Simulation summary

With HSE06, we obtain for Pb3BeSSe3 (Cm, No. 8) a bulk modulus of 25 GPa.
Calculations on TaNbC2 (P-6m2) (at 10 GPa) with SCAN yield a volume of 10.7 Å³ per atom.
Calculations on NiAs-type IrSn (+1.5% biaxial strain parallel to (11-20)) with AM05 yield a density of states within about 0.2 eV of the Fermi level of 0.394 states/eV per atom and a mean Fermi velocity of 7.756 10⁵ m/s.
Calculations on SrIn2SnO6 (R-3, No. 148) (+0.5% biaxial strain parallel to (0001)) with HSE06 yield a lattice constant a of 5.557 Å, a lattice constant c of 17.59 Å, a density of 5.633 g/cm³, a mean distance to the nearest neighbour of 2.148 Å, a shortest distance from Sr to its first shell of neighbours of 2.566 Å and a longest distance from Sr to its first shell of neighbours of 2.566 Å.
With DD-RSH-CAM, we obtain for SrZrO3 (R-3, No. 148) a calculated band gap of 7.61 eV.
Calculations on Zr4Pd5In (P4/mmm) (-1% uniaxial strain along [110]) with MACE-MPA-0 (machine-learned potential) yield a volume of 18.9 Å³ per atom.
With PBEsol, we obtain for Mn3Si2Te6 (P-31c, No. 163) (at 4.5 GPa) (remark: not the ground state) a density of states within about 0.4 eV of the Fermi level of 0.609 states/eV per atom, a spin polarisation near the Fermi level of -13.70 % and a largest spin moment on one atom of 3.252 μB. Experimentally, Mn3Si2Te6 (P-31c) at ambient pressure has an ordered moment of 4.55 μB (for Mn, neutron diffraction).
Calculations on Li2InNiF8 (Cmmm, No. 65) (at 3 GPa) with PBEsol+SOC yield a magnetic moment of 0.08 μB per atom.